DFT results

Calculations on monoclinic Sr₂RuHgO₆ (C2/m) with MACE-MPA-0 (machine-learned potential) yield an atomic volume of 15 A^3/atom.

Calculations on tetragonal CrRh₂Sn (I4/mmm) (+2% [110] uniaxial strain) with HSE03 yield an atomic volume of 15 A^3/atom.

Calculations on orthorhombic ScGe (Cmcm) with r2SCAN+SOC yield an atomic volume of 19 A^3/atom.

With PET-MAD-S 1.6 (machine-learned potential), we obtain for orthorhombic In₂Ga₃BN₆ (Pmm2) an atomic volume of 12 A^3/atom.

Calculations on tetragonal V₂Pd (P4/nmm) (under an applied pressure of 4 GPa) with r²SCAN yield an atomic volume of 14 A^3/atom.

With PET-OMAD-S (machine-learned potential), we obtain for monoclinic BaMgC₂N₄ (P2/m) an atomic volume of 15 A^3/atom.

Calculations on Ca3CoC4 (C2/m) (-0.5% biaxial strain in the (100) plane) with GGA-PBEsol yield an atomic volume of 15 A^3/atom.

With PET-MAD-S 1.6 (machine-learned potential), we obtain for Ge2SiN4 (R3m) an atomic volume of 9 A^3/atom.

With HSE12s, we obtain for rhombohedral CdZn₄S₃Te₂ (R3m) (under an applied pressure of 4 GPa) an atomic volume of 23 A^3/atom.

With CHGNet 0.3.0 (machine-learned potential), we obtain for post-perovskite MgGeO₃ (-0.5% isotropic strain within the (100) plane) an atomic volume of 9 A^3/atom. When unstrained MgGeO3 (C2/c) is measured, the volume is 10.88 Å³/atom (293 K, diffraction).

Calculations on triclinic Ba₂SrGa₃ (P-1) with r2SCAN+SOC yield an atomic volume of 38 A^3/atom.

Calculations on In7N2P4As (R3m) (-1.5% uniaxial strain along [11-20]) with PET-MAD-S 1.6 (machine-learned potential) yield an atomic volume of 23 A^3/atom.

Calculations on tetragonal MgY₂Au (P4/mmm) with LDA yield an atomic volume of 23 A^3/atom.

Calculations on tetragonal ZrNbRu (I4mm) with HSE yield an atomic volume of 18 A^3/atom.

Calculations on tetragonal Ta₃Cu₂ (I4/mmm) (under an applied pressure of 4 GPa) with HSEsol yield an atomic volume of 15 A^3/atom.

With r²SCAN, we obtain for orthorhombic TaNbNi (Ima2) an atomic volume of 16 A^3/atom.

Calculations on C4O6 (P21/c) (at 8 GPa) with r2SCAN+D3(BJ) yield an atomic volume of 9 A^3/atom.

With vdW-DF2, we obtain for rhombohedral TlScF₆ (R-3) (+1.2% [0001] uniaxial strain) an atomic volume of 15 A^3/atom.

Calculations on monoclinic Pd₂Pt₂Ge (Pm) with MACE-MPA-0 (machine-learned potential) yield an atomic volume of 16 A^3/atom.

With HISS, we obtain for trigonal CdBeSSe (P3m1) an atomic volume of 21 A^3/atom.

Calculations on SiSn (P63mc) with TPSS yield an atomic volume of 28 A^3/atom.

Calculations on Cs2AgAuTiS4 (C222) with rVV10 yield an atomic volume of 28 A^3/atom.

Calculations on ZrS3 (P21/m) (-2% uniaxial strain along [100]) with rVV10 yield an atomic volume of 21 A^3/atom.

Calculations on cubic AuCdCuZn (F-43m) with LDA yield an atomic volume of 15 A^3/atom.

Calculations on Zn3S2Te (P3m1) (-1% biaxial strain in the (0001) plane) with PET-MAD-S 1.6 (machine-learned potential) yield an atomic volume of 22 A^3/atom.

With PET-MAD-S 1.6 (machine-learned potential), we obtain for rhombohedral Na₂CdSnBr₆ (R3) an atomic volume of 31 A^3/atom.

With LDA, we obtain for Au3TaTe4 (P-43m) an atomic volume of 29 A^3/atom.

Calculations on hexagonal ScAgO₂ (P6₃/mmc) (under an applied pressure of 8 GPa) with r²SCAN yield an atomic volume of 13 A^3/atom.

Calculations on HgPb3Se3Te (R3m) (at 8 GPa) with optPBE-vdW yield an atomic volume of 25 A^3/atom.

Calculations on monoclinic CoIrSb₂Te₂ (P2₁) with SevenNet-0 (machine-learned potential) yield an atomic volume of 22 A^3/atom.

With r²SCAN, we obtain for orthorhombic Pb₂CdSSe₂ (Imm2) an atomic volume of 26 A^3/atom.

Calculations on cubic Pd₃In (Pm-3m) with MACE-MPA-0 (machine-learned potential) yield an atomic volume of 17 A^3/atom.